Calculated properties

Measurements on bulk Mg3N2 (Ia-3) find a band gap of 2.8 eV.
Task: estimate the r²SCAN+D3(BJ) result for the (11-20) surface plane of magnesium nitride (Mg<sub>3</sub>N<sub>2</sub>) (R-3c) (5.4 Å film).
Answer: calculated band gap 0.52 eV

Task: estimate the vdW-DF2 result for the (110) surface of VCo3Ga2 (P4/mmm) (11.4 Å film).
Answer: calculated band gap 0.00 eV

Task: estimate the HISS result for the (110) surface of W4Rh5Zn (P4/mmm) (3.9 Å film).
Answer: calculated band gap 0.00 eV

Q: What does hybrid DFT (HSE06) give for TaGe(001) (P2<sub>1</sub>3) (12.7 Å film)?
A: The calculated band gap is 0.00 eV.

Task: estimate the hybrid DFT (HSE06) result for La<sub>2</sub>BiSn<sub>3</sub>O<sub>6</sub>Br<sub>3</sub> (Cm).
Answer: calculated band gap 2.89 eV

Task: estimate the r²SCAN+D3(BJ) result for TaNb<sub>3</sub>Sn<sub>2</sub>O<sub>12</sub> (P1).
Answer: calculated band gap 1.96 eV

Q: What does hybrid DFT (HSE06) give for SrLi<sub>2</sub>AlSe<sub>4</sub> (I222)?
A: The calculated band gap is 0.00 eV.

Q: What does hybrid DFT (HSE06) give for Li<sub>2</sub>MgZnN<sub>2</sub>(11-20) (R3m) (5.2 Å film)?
A: The calculated band gap is 1.71 eV.

Task: estimate the rVV10 result for TaW<sub>2</sub>SnS<sub>8</sub> (Cm).
Answer: calculated band gap 0.00 eV

Experimentally, bulk IrGe (B13, MnP type, Pnma) has a band gap of 0 eV (a metal, no gap).
Task: estimate the hybrid DFT (HSE06) result for the (100) surface of IrGe (Pnma) (13.9 Å film).
Answer: calculated band gap 0.00 eV

Task: estimate the HSE12 result for β-cobalt pyrophosphate.
Answer: calculated band gap 5.55 eV

Q: What does rVV10 give for Zr<sub>2</sub>RuRh (Amm2)?
A: The calculated band gap is 0.00 eV.

Task: estimate the MS-B86bl result for CdZn<sub>4</sub>S<sub>4</sub>Se(100) (I-4m2) (7.8 Å film).
Answer: calculated band gap 2.36 eV

Task: estimate the DFT (PBEsol) result for IrRh<sub>2</sub>CoAl<sub>4</sub>(10-10) (R-3m) (6.0 Å film).
Answer: calculated band gap 0.00 eV

Task: estimate the HISS+SOC result for ordered W<sub>0.5</sub>Mo<sub>0.5</sub>Pt<sub>2</sub>(110) (P4/mmm) (3.9 Å film).
Answer: calculated band gap 0.00 eV

In experiments on RhAsS (phase not stated), the band gap is 1.2 eV.
Task: estimate the DSH result for RhAsS (P2<sub>1</sub>3).
Answer: calculated band gap 1.81 eV

Q: What does DFT (r2SCAN) give for Pd<sub>6</sub>Zn<sub>2</sub>B(111) (Fm-3m) (18.3 Å film)?
A: The calculated band gap is 0.00 eV.

Task: estimate the DFT (PBEsol) result for a film, in (110) orientation, of Zr<sub>4</sub>NbPd<sub>3</sub> (about 7 Å thick).
Answer: calculated band gap 0.00 eV

Task: estimate the DFT (r2SCAN) result for PdPtSi (P4/nmm).
Answer: calculated band gap 0.00 eV

Q: What does DFT (r2SCAN) give for a film, in (100) orientation, of LaCoNiAs<sub>2</sub> (about 8 Å thick)?
A: The calculated band gap is 0.00 eV.

Task: estimate the hybrid DFT (HSE06) result for InGaAl4P6 (P1).
Answer: calculated band gap 2.32 eV

Q: What does DFT (PBEsol) give for Ca<sub>2</sub>BiF (P4/nmm)?
A: The calculated band gap is 0.67 eV.

Measurements on bulk HfO2 (P21/c) find a band gap of 5.9 eV.
Q: What does GW (G₀W₀@PBEsol) give for OI-hafnium oxide(010) (5.0 Å film)?
A: The calculated band gap is 5.94 eV.

When Bi2OS2 (P4/nmm) is measured, the optical gap is 0.99 eV (from a Tauc plot that assumes a direct transition, at an unstated temperature, by diffuse reflectance, on a powder).
Q: What does HISS+SOC give for a freestanding sheet of Bi<sub>2</sub>OS<sub>2</sub> (C2/m) (2 layers)?
A: The calculated band gap is 2.15 eV.

Experiment gives Cu2CdGeS4 (orthorhombic wurtzite-like, Pmn21) a band gap of 2.05 eV (quoted from earlier experiment).
Q: What does hybrid DFT (HSE06) give for copper cadmium germanium sulfide (Cu<sub>2</sub>CdGeS<sub>4</sub>) (I-42m)?
A: The calculated band gap is 1.65 eV.

Task: estimate the hybrid DFT (HSE06) result for indium vanadate (InVO<sub>4</sub>) (I4<sub>1</sub>/a).
Answer: calculated band gap 3.20 eV

Task: estimate the hybrid DFT (HSE06) result for PbSn<sub>5</sub>Se<sub>6</sub>(010) (C2/m) (12.7 Å film).
Answer: calculated band gap 1.12 eV

Q: What does hybrid DFT (HSE06) give for Y<sub>3</sub>InS(100) (Cmcm) (3.9 Å film)?
A: The calculated band gap is 0.00 eV.

When bulk Ca3N2 (α, anti-bixbyite, Ia-3) is measured, the band gap is 1.55 eV.
Task: estimate the hybrid DFT (HSE06) result for the (10-10) surface plane of calcium nitride (Ca<sub>3</sub>N<sub>2</sub>) (R-3c) (3.5 Å film).
Answer: calculated band gap 0.96 eV

Q: What does HISS give for a film, in (100) orientation, of Al<sub>2</sub>BP<sub>3</sub> (about 7 Å thick (on the ordered crystal's own axes), with As for the outermost P)?
A: The calculated band gap is 1.67 eV.

Q: What does PBEsol+D3 give for the (10-11) surface of MgBe2N2 (P-3m1) (9.1 Å film)?
A: The calculated band gap is 3.16 eV.

Q: What does r²SCAN+rVV10 give for V<sub>2</sub>Ti<sub>2</sub>O<sub>7</sub>(010) (P-1) (5.0 Å film)?
A: The calculated band gap is 0.86 eV.